Computed values

Within GGA-PBE, monoclinic Hg2ZnTe3 (#5) is found to have a calculated largest Eg near the Fermi energy of 0.643 eV and a calculated gap between the highest occupied and lowest unoccupied levels of 0.643 eV.

Within vdW-DF2, a neutral Hf-on-Ta antisite defect (site 3 of 3) in monoclinic Hf2Ta3NbC6 (#6) (24-atom cell) is found to have a DOS within ~0.4 eV of EF of 0.274 states/eV per atom.

Zn substituting for Ga (site 1 of 3) in monoclinic GaAlN2 (#8) (1 in 9) was studied in r2SCAN+SOC (remark: doubtful: it includes the strain energy of another functional's geometry), where its energy of substitution equals 2.77 eV.

Within GGA-PBEsol, the (10-11) face of trigonal Te (#152) (5.3 Å film) is found to have a mean NN distance of 2.697 Å and a vertical distance between the film's topmost and bottommost nuclei of 5.948 Å.

The (110) face of sinoite (Si2N2O) (14.2 Å film) was studied in PBE+D2, where its E_vac − E_CBM equals 3.01 eV.

The (11-20) face of rhombohedral Ga5PAs4 (#160) (4.0 Å film) was studied in LDA (remark: doubtful: it includes the strain energy of another functional's geometry), where its surface energy equals 0.68 J m⁻².

Within rSCAN, monoclinic SrCaZr2Nb4O16 (#5) (remark: doubtful: it includes the strain energy of another functional's geometry) is found to have a mixing energy relative to CaZrNb2O8 and SrZrNb2O8 in the C2 structure of 1.657 meV per atom.

D022-TiGa3 was studied in PET-OMat-S (machine-learned potential), where its mean atomic volume equals 15.9 Å³/atom. As measured, it has a volume of 15.75 Å³/atom (diffraction).

The neutral Mo vacancy (site 1 of 2) in hexagonal TiMo3S8 (#187) (36-atom cell, from the pure elements) was studied in LDA (remark: doubtful: it includes the strain energy of another functional's geometry), where its ΔEf equals 7.12 eV.

Within rVV10, the (001) surface of C49 TiSi2 (Cmcm) (8.9 Å film) (remark: doubtful) is found to have a DOS within ~0.2 eV of EF of 0.346 states/eV per atom.

Within PET-MAD-S 1.6 (machine-learned potential), the (001) face of r-TiAl2 (12.0 Å film) is found to have a surface energy of 1.68 J m⁻².

Within GGA-PBE, zinc-blende CdO is found to have an a-axis lattice constant of 5.154 Å.